Calculated properties

Crystal  Symmetry  System  experiment  Method  E_f [eV per atom]
Sn₃GeSi₂  C222₁  -  -  PET-OMat-S (machine-learned potential)  0.11
NiPtRu₄  Cm  Cm-type order, 50% pairs of dissimilar atoms  -  GGA-PBEsol  0.08
potassium niobium oxide  P4mm  -  KNbO3 (orthorhombic perovskite, Amm2): formation enthalpy -1336 kJ/mol (powder, 298 K, oxide melt solution calorimetry with thermochemical cycle)  RPA@r²SCAN  -2.69
Al₆Sr₄O₁₂Te sodalite  -  -  -  MACE-MPA-0 (machine-learned potential)  -3.11